Q: What does r2SCAN+rVV10 give for HfSe3 (space group P21/m)?
A: The calculated energy band gap is 0.5 eV.
When it is measured, the band gap is 1.02 eV.